Calculated properties

## SrAgF4 [I4/mcm]
PBEsol results
volume per atom: 15 A^3/atom

## BaIrPdO6 [P312]
BLYP results
remark: doubtful: it includes the strain energy of another functional's geometry
ΔEf: -1.2 eV per atom

## Mo3PdSe8 [R-3]
PBEsol results
magnetic moment per atom: 0.3 Bohr magnetons per atom

## Hf2CuIn [P4/mmm]
PBEsol results
bulk modulus B: 122 GPa

## HfNbAsP [P63mc]
MS2 results
electronic DOS in a window of about ±0.2 eV centered on the Fermi energy: 0.423 states/eV per atom

## CaMg3H4N4 [P2]
PBEsol results
remark: doubtful
harmonic average of the effective mass of holes over crystal directions: 1.784 m₀

## CuHg2AlTe4 [I-4]
r²SCAN results
volume per atom: 31 A^3/atom

## Fe2InB2 [Cmmm]
HSE06 results
electronic DOS in a window of about ±0.4 eV centered on the Fermi energy: 0.218 states/eV per atom
maximum site-projected spin moment: 2.160 Bohr magnetons

## SnS2 [R-3m], +1.6% biaxial strain in the (0001) plane, other dimensions held
N12-SX results
theoretical Eg^dir: 2.525 eV
experimental value: unstrained SnS2 (P-3m1): smallest direct gap = 2.88 eV (optical measurement)

## Na2Mg2PBi [P4mm]
r²SCAN results
ΔEf: -0.6 eV per atom

## AuAsS [Pnma], on the lattice of CuAsS
HSE06 results
theoretical band gap Eg: 0.0 eV

## YAu2Si2 [I4/mmm], on the lattice of YFe2Si2
LDA results
theoretical band gap Eg: 0.0 eV

## MgGeTe2 [P63mc]
rVV10 results
ΔEf: -0.4 eV per atom

## AlCoRhNi [Pmmm]
RPA@PBEsol results
remark: doubtful: it includes the strain energy of another functional's geometry
ΔEf: -0.4 eV per atom

## CaMgSe2 [R3m]
PBEsol results
ΔEf: -1.6 eV per atom

## ScInCl4Br2 [C2]
rVV10 results
ΔEf: -1.7 eV per atom

## Pb2Hg2ZnS5 [I-4m2], in the Cd2Hg2ZnS5 lattice
HSE06 results
theoretical Eg^dir: 1.663 eV

## SrZnSi [P63/mmc]
PET-OMat-S (machine-learned potential) results
ΔEf: -0.4 eV per atom

## NiPt5Fe2 [I4/mmm]
BLYP results
electronic DOS in a window of about ±0.2 eV centered on the Fermi energy: 1.103 states/eV per atom
spin polarization around the Fermi energy: -52.87 %
maximum site-projected spin moment: 3.085 Bohr magnetons

## Ba2IrNi [R3m]
LDA results
remark: doubtful: it includes the strain energy of another functional's geometry
ΔEf: -0.2 eV per atom

## K3SbTe3 [R3m]
r²SCAN results
minimum optical phonon frequency ω_min at the Γ point (imaginary modes negative): 45.32 cm-1

## SnSi3 [Pmmn], uniaxial [010] strain of -1.5%
HSE06 results
theoretical band gap Eg: 0.8 eV

## ScInN2 [R3m], +0.75% uniaxial strain along [0001]
PBEsol results
volume per atom: 15 A^3/atom

## Li2MgBr3Cl [Amm2]
r²SCAN results
ρ: 3.263 g/cm^3
avg. NN distance rNN: 2.613 Å
cell length a: 3.816 Å
cell parameter along the b axis: 10.70 Å
c-axis length: 7.812 Å
average nearest-neighbor distance around Br (CN = 4): 2.711 Å